Computed values

PBEsol predicts that tetragonal Ca3Ga2O6 [#139] has a bulk modulus of 135 GPa.
HSE06 predicts that triclinic RbCdBiBr3Cl3 [#1] has a bulk modulus of 12 GPa.
HSE06 predicts that tetragonal BaCoNiAs2 [#119] (remark: doubtful: it relaxed to a cell whose proportions differ from the given one's by over 8%) has a bulk modulus of 61 GPa.
PBEsol predicts that MgSc2HfO6 [R-3] has a bulk modulus of 125 GPa.
PET-MAD-S 1.6 (machine-learned potential) gives rhombohedral Li2CdZnAs2 [#160] a bulk modulus of 54 GPa.
MACE-MPA-0 (machine-learned potential) predicts that tetragonal K2BaTa2O7 [#139] has a bulk modulus of 97 GPa.
PET-OMat-S (machine-learned potential) gives rhombohedral CdB2GeO6 [#148] a bulk modulus of 141 GPa.
r²SCAN predicts that cubic CaMg3 [#225] has a bulk modulus of 32 GPa.
PET-MAD-S 1.6 (machine-learned potential) predicts that rhombohedral Ge5HfN8 [#166] has a bulk modulus of 227 GPa.
PBEsol predicts that orthorhombic ZrTi3N2 [#38] has a bulk modulus of 208 GPa.
MACE-MPA-0 (machine-learned potential) gives tetragonal TaWCo6 [#123] a bulk modulus of 244 GPa.
PBEsol predicts that tetragonal Co3GeAl2 [#123] has a bulk modulus of 191 GPa.
r²SCAN predicts that rhombohedral CuCNSe [#160] has a bulk modulus of 45 GPa.
PET-OMAD-S (machine-learned potential) predicts that argutite (germania) has a bulk modulus of 228 GPa. In the lab, GeO2 (P42/mnm) shows a bulk modulus of 259 GPa (single crystal, ultrasonics).
PET-MAD-S 1.6 (machine-learned potential) gives orthorhombic Sr2RhZn [#38] a bulk modulus of 33 GPa.
r²SCAN predicts that cubic RhPSe [#198] has a bulk modulus of 159 GPa.
PBEsol gives rhombohedral FeRu2In [#166] a bulk modulus of 215 GPa.
HSE06 gives cubic TaIrSi [#216] a bulk modulus of 237 GPa.
PBEsol gives tetragonal BaZn3 [#123] a bulk modulus of 36 GPa.
MACE-MPA-0 (machine-learned potential) gives hexagonal Y3Au2CuAl3 [#189] a bulk modulus of 82 GPa.
PET-OMAD-S (machine-learned potential) predicts that orthorhombic HfV2TaC4 [#25] has a bulk modulus of 271 GPa.
HSE06 predicts that tetragonal W8Al3B [#89] has a bulk modulus of 273 GPa.
HSE06 predicts that cubic AlPdNiIn [#216] has a bulk modulus of 147 GPa.
AFQMC predicts that BeO [F-43m] has a bulk modulus of 231 GPa. In experiments on BeO (P63mc), the bulk modulus is 224.4 GPa.